First-principles data

Formula	Space group	Theory	Calculated E_g [eV]	measured
cubic LaAlO3	-	HSE06	4.9	LaAlO3 (perovskite): band gap 5.6 eV (d-state bandgap)
GaCr4Te8	F-43m	HSE06	0.0	-
ZnBe2Te3	Cc	DD-r2SCANH with spin-orbit coupling	2.8	-
Bi17Sc6AlO36	P1	r2SCANh	3.4	-
Li2Ba5W3O15	P6_3mc	HSE06	3.4	-
Ge2BSb	I-42d	HSE06	0.2	-
Tl4PbTe3	I4/mcm	evGW0	0.6	band gap 0.19 eV (tetragonal, single crystal, ellipsometry / UV-vis diffuse reflectance)
CuAs	P63/mmc	HSE06	0.0	-